DFT results

Crystal & Space group & System & Functional & Result & lab value \\
\hline
ZnS & P6$_{3}$mc & at 10 GPa & PET-MAD-S 1.6+D3(BJ) (machine-learned potential) & average volume per atom 17 A^3/atom & ZnS (16-layer polytype, P63mc) at ambient pressure: volume 19.78 Å³/atom (diffraction) \\
YFeGa & P4/nmm & - & MACE-MPA-0 (machine-learned potential) & min. optical phonon freq. at Γ (imag. as negative) 11.06 1/cm & - \\
Fe12Al3Ga & Imm2 & spins alternating (010) planes & PBEsol & average volume per atom 11 A^3/atom & - \\
Ti$_{3}$MoCu$_{3}$ & R3m & at 3 GPa & r²SCAN & cell length a 2.758 angstrom; lattice parameter c 45.91 angstrom; mass per unit volume 7.088 g/cm3; mean NN distance 2.618 angstrom; shortest Cu–neighbor distance in the first coordination shell 2.490 angstrom; longest Cu bond length in the first coordination shell 2.758 angstrom & - \\